Computed values

Formula  Space group  System  experiment  Method  Remark  Result
InGaAlP3  Imm2  -  -  WC  doubtful  effective mass of electrons 0.36 m₀
sphalerite-type CdTe  -  +2.25% biaxial strain in the (111) plane, other dimensions held  -  r2SCAN+D3(BJ)  -  strain energy E_s 10.17 meV atom⁻¹; mean in-plane normal stress in the tension-positive convention 2.003 GPa
rhombohedral NaBiSe₂  R3̄m  -  -  rSCAN  -  effective mass of electrons 0.20 m₀
CsCl-type RuGa  -  at 1.5 GPa  -  PBEsol  -  electrical resistivity at 300 K 10.8 micro-ohm cm
tetragonal GeO₂  -  +0.5% biaxial strain in the (001) plane  unstrained GeO2 (rutile, P42/mnm): bulk modulus 265 GPa (single crystal, isothermal, K' assumed 4, diamond anvil cell XRD)  PBEsol  -  incompressibility 219 GPa
cubic CsAu  Pm3̄m  -1.2% biaxial strain in the (110) plane  -  PBEsol on HSE06 bands + spin-orbit coupling  -  spherically averaged electron mobility μ_n (300 K) 189.4 cm²/(V s); electron mobility at 300 K averaged over directions in the strained plane 190.6 cm²/(V s); mobility of electrons along the normal to the strained plane at T = 300 K 187.1 cm²/(V s); μ_p at 300 K (isotropic average) 460.3 cm²/(V s); 300 K average hole mobility in the plane of the applied strain 469.8 cm²/(V s); hole mobility μ_h normal to the plane of strain at 300 K 441.3 cm²/(V s)
cubic BaF₂  Fm3̄m  at 2 GPa  BaF2 (fluorite, Fm-3m) at ambient pressure: thermal conductivity 12 W/(m K) (300 K)  PBEsol  -  wavenumber of the lowest-lying optical phonon at the Brillouin zone centre (negative if imaginary) 197.7 1/cm; orientation-averaged phonon thermal conductivity at 300 K 10.15 W/m·K; average lattice thermal conductivity of the isotopically pure crystal at 300 K 10.19 W/m·K
α-alane (AlH₃)  -  +2% biaxial strain in the (10-10) plane  unstrained AlH3 (Pnnm): volume 9.52 Å³/atom (293 K, diffraction)  PBEsol  doubtful  V/N 8.2 Å³/atom
hexagonal LiBaAs  P6̄m2  at 0.5 GPa  -  HSE06@PBE  -  calculated band gap 1.23 eV
γ-VH₂  Fm3̄m  -1.5% biaxial strain in the (001) plane  unstrained VH2 (Fm-3m): volume 6.49 Å³/atom (diffraction)  PET-OMat-S (machine-learned potential)  -  V/N 6.1 Å³/atom
rhombohedral GaAlSb₂  R3m  -  Al0.5Ga0.5Sb (alloy, F-43m): Knoop hardness 335 kgf/mm² (polycrystal)  PET-OMAD-S (machine-learned potential)  -  second-order elastic constant C44 24.43 GPa; Poisson's ratio from the Hill-averaged bulk and shear moduli 0.258; calculated Vickers hardness (empirical relation) 4.186 GPa; aggregate compressional wave velocity V_P 4.164 km s⁻¹; polycrystalline shear wave velocity 2.379 km s⁻¹; θ_D from the mean sound velocity 256.6 K
trigonal TiWN  P3m1  -  -  MACE-MPA-0 (machine-learned potential)  -  V/N 12.0 Å³/atom
monoclinic Ba₂Mg₄SbAs₃  Cm  -  -  LDA  doubtful  effective mass of electrons 0.34 m₀
tetragonal TiIrCoAl  P4mm  -  -  PBEsol  -  E_f -0.73 eV atom⁻¹
zinc-blende GaP  -  -1.5% biaxial strain in the (001) plane  GaP (F-43m): band gap 2.25 eV (p-type)  PBE0@PBE  -  calculated band gap 2.73 eV
B1 MgO  -  -  band gap 7.8 eV  PBE+D3(BJ)  -  calculated minimum direct band gap 4.783 eV